Computed values

## α-GaPO$_{4}$, under biaxial strain of +2.4% in the (0001) plane
GGA-PBE results
electron band mass: 0.52 m0

## NiAu in C2/m, -2% biaxial strain in the (100) plane
GGA-PBE results
total magnetic moment per atom: 0.25 Bohr magnetons per atom

## ordered Cd$_{0.25}$Zn$_{0.75}$Te in P3m1
r²SCAN+D3(BJ) results
remark: doubtful: it includes the strain energy of another functional's geometry
ΔE$_{f}$: -0.50 eV atom⁻¹

## Sb2Se2Te in R-3m, +1% biaxial strain in the (0001) plane
LDA results
remark: without LO-TO splitting
ω$_{max}$(Γ): 187 cm^-1

## TaSi$_{5}$C$_{6}$ in Pm
BLYP results
remark: doubtful: it includes the strain energy of another functional's geometry
ΔE$_{f}$: -0.11 eV atom⁻¹

## Cu$_{2}$BiSb in P$\bar{6}$m2, (0001) in-plane biaxial strain of -3%, no out-of-plane cell relaxation
GGA-PBE results
theoretical energy band gap: 0.00 eV

## EuH$_{2}$ in P4$_{2}$/mnm
MACE-MPA-0 (machine-learned potential) results
V/N: 17.3 Å^3/atom
measured: EuH2 (Pnma): volume = 14.20 Å³/atom (diffraction)

## InAlPAs in P3m1, (0001) in-plane biaxial strain of +1%, no out-of-plane cell relaxation
GGA-PBEsol results
mean nearest-neighbour distance: 2.449 Å
distance from indium to the closest atom in its first coordination shell: 2.540 Å
longest In bond length in the first coordination shell: 2.646 Å

## Ni$_{4}$Pt$_{2}$Si$_{3}$ in Amm2
revPBE results
near-Fermi-level density of states (DOS, window half-width ≈ 0.2 eV): 0.244 states/eV per atom

## W2Mo2S7Se in P3m1
SevenNet-l3i5+D3(BJ) (machine-learned potential) results
remark: without LO-TO splitting
ω$_{max}$(Γ): 464 cm^-1

## orthorhombic RuB$_{2}$, under biaxial strain of +0.8% in the (001) plane
r²SCAN results
a: 2.894 Å
lattice constant b: 4.678 Å
unit-cell parameter c: 4.024 Å
crystallographic density D$_{x}$: 7.480 g cm⁻³
mean nearest-neighbour distance: 1.948 Å
distance from ruthenium to the closest atom in its first coordination shell: 2.155 Å
measured: RuB2 (orthorhombic, Pmmn): a = 4.646, b = 2.866, c = 4.046 Å (powder XRD, on the paper's own axes); unstrained RuB2 (Pmmn): density = 7.567 g/cm³ (X-ray)

## GaN in P$\bar{6}$m2
GW (G₀W₀@PBE) results
theoretical lowest direct band-gap energy E$_{dir}$: 2.554 eV
measured: GaN (wurtzite, P63mc): band gap = 3.44 eV (300 K)

## MnPtAs in P4$_{2}$/mmc
MACE-MPA-0 (machine-learned potential) results
V/N: 18.4 Å^3/atom

## Cd$_{2}$PCl in P3m1
PET-OMat-S (machine-learned potential) results
G$_{VRH}$: 10.04 GPa
Hill Young's modulus E$_{H}$: 26.53 GPa
C$_{11}$: 63.57 GPa
C$_{12}$: 36.22 GPa
C$_{13}$: 9.19 GPa
C$_{33}$: 24.49 GPa

## Ba2ZnMoO6 in Fm-3m, at 4 GPa
GGA-PBEsol results
lowest zone-centre optic mode frequency (negative when imaginary): 112.7 cm^-1
average electronic part of the relative permittivity: 5.452
long-wavelength refractive index n$_{∞}$ averaged over polarisation directions: 2.335
birefringence (n$_{e}$ − n$_{o}$): 0.000

## K2NiF4-type Ca$_{2}$SiO$_{4}$, under biaxial strain of +2% in the (110) plane
HSE06@PBE results
theoretical lowest direct band-gap energy E$_{dir}$: 7.093 eV